Computed values

At the r2SCAN level, Pb4SeTe3 (Pmmm, No. 47) shows a volume of 33.6 A^3/atom.

At the MACE-MPA-0 (machine-learned potential) level, MgHg6Se5Te2 (R3m, No. 160) shows a ΔEf of -0.31 eV/atom.

According to EAM (force field), PtAg3 (Pm-3m) (at 4 GPa) has a volume of 15.5 A^3/atom.

According to r2SCAN, Co2Zn2Ge (P-3m1, No. 164) (-2.4% uniaxial strain along [11-20]) (remark: without LO-TO splitting) has a highest phonon wavenumber at q = 0 (without LO–TO splitting) of 308 cm⁻¹.

At the HSE06 level, SrClBr (P4/nmm) shows a volume of 31.4 A^3/atom.

According to LDA, AgTaSe3 (Cmcm) (remark: doubtful: it includes the strain energy of another functional's geometry) has a ΔEf of -0.51 eV/atom.

According to HISS, WIr3 (Pm-3m) has a calculated VBM–CBM gap of 0.00 eV.

According to PET-OMAD-S (machine-learned potential), wurtzite indium monoarsenide (remark: without LO-TO splitting) has a highest phonon wavenumber at q = 0 (without LO–TO splitting) of 209 cm⁻¹. When InAs (P63mc) is measured, the highest zone-centre phonon is 217.2 cm⁻¹ (nanostructure, 78 K, Raman scattering).

According to PBEsol, Al3ScO6 (R-3, No. 148) has a bulk modulus B0 of 207 GPa.

At the optB88-vdW level, HgHI (P1, No. 1) shows a lowest q = 0 optical phonon frequency ν_opt (minus sign if imaginary) of -49.40 cm⁻¹.

At the PBEsol level, NaPS2 (C2/c, No. 15) shows a volume of 21.0 A^3/atom.

At the r2SCAN level, Ga6PAs5 (P-4m2, No. 115) shows a calculated VBM–CBM gap of 1.16 eV.

At the PBEsol level, Hf2TaNbGe2 (Immm) (+1.5% shear strain between [001] and [010]) shows a near-Fermi-level density of states (DOS, window half-width ≈ 0.2 eV) of 0.453 states/eV per atom, a strain-induced change in total energy of 1.005 meV per atom and a tangential stress of 1.200 GPa.

According to r2SCAN, Mg2HgZn5Te8 (P3m1, No. 156) (remark: without LO-TO splitting) has a highest phonon wavenumber at q = 0 (without LO–TO splitting) of 294 cm⁻¹.

According to LDA, MgZnS2 (I-42d, No. 122) has a calculated lowest direct bandgap of 2.521 eV.

At the HSE06 level, Y2AuCu (P4/mmm, No. 123) shows a lowest q = 0 optical phonon frequency ν_opt (minus sign if imaginary) of 30.74 cm⁻¹.